1. rhombohedral PbSnSi$_{6}$ in R3m, fixed SnGeSi$_{6}$ cell: DFT-LDA shear modulus (Hill average) 47.29 GPa, Young's modulus (Hill average) 122.9 GPa, elastic constant C11 174.1 GPa, elastic constant C12 74.48 GPa, elastic constant C13 60.90 GPa, elastic constant C33 179.6 GPa
2. AgCu2Sn in P3m1: GGA-PBEsol volume 16.3 Å³ per atom
3. orthorhombic ordered Sn$_{0.5}$Ge$_{0.5}$ in F222: GGA-PBE volume 23.9 Å³ per atom
4. hexagonal MnS (manganous sulfide) in P6$_{3}$/mmc: GGA-PBE (remark: not the ground state; without LO-TO splitting) highest zone-center phonon frequency 252 cm⁻¹ [observed: MnS (rock salt, Fm-3m): highest zone-centre phonon 185 cm⁻¹ (infrared reflectance)]
5. hexagonal SnPd$_{2}$ in P6$_{3}$/mmc, at 10 gigapascals: GGA-PBEsol lattice constant a 4.431 Å, lattice constant c 5.497 Å, density 11.78 g/cm³, mean distance to the nearest neighbour 2.622 Å, mean distance from the Pd site to its first shell of neighbours 2.838 Å [observed: SnPd2 (paolovite, Pnma) at ambient pressure: density 11.08 g/cm³ (calculated from cell, X-ray)]
6. B2 RuTi in Pm-3m: r²SCAN volume 14.4 Å³ per atom [observed: volume 14.47 Å³/atom (diffraction)]
7. monoclinic ordered Hf$_{0.5}$Zr$_{0.5}$O$_{2}$ in P2$_{1}$, (001) plane strained biaxially by -3.6%: CHGNet 0.3.0+D3(BJ) (machine-learned potential) energy relative to the unstrained cell 27.54 meV/atom, mean in-plane stress, positive in tension -10.58 GPa
8. orthorhombic MnS$_{2}$ (manganese disulphide) in Pnnm: GGA-PBEsol (remark: not the ground state) volume 13.4 Å³ per atom [observed: MnS2 (Pa-3): volume 18.76 Å³/atom (diffraction)]
9. ZnSnTe$_{2}$, 2D sheet, -1.5% in-plane biaxial strain: LAK mean electron effective mass 0.35 electron masses
10. monoclinic Ni$_{2}$PdPtGe$_{4}$ in Pm, (001) plane strained biaxially by -2%: PET-OMat-S (machine-learned potential) energy relative to the unstrained cell 6.708 meV/atom, mean in-plane stress, positive in tension -3.565 GPa
11. zinc-blende boron antimonide: GGA-PBEsol hole mass (harmonic mean over directions) 0.202 m_e
12. trigonal MoWS$_{3}$Se in P3m1, sheared by +4.5% between the [1$\bar{1}$00] and [11$\bar{2}$0] axes: PET-OMAD-S+D3(BJ) (machine-learned potential) energy relative to the unstrained cell 9.373 meV/atom, shear stress 4.008 GPa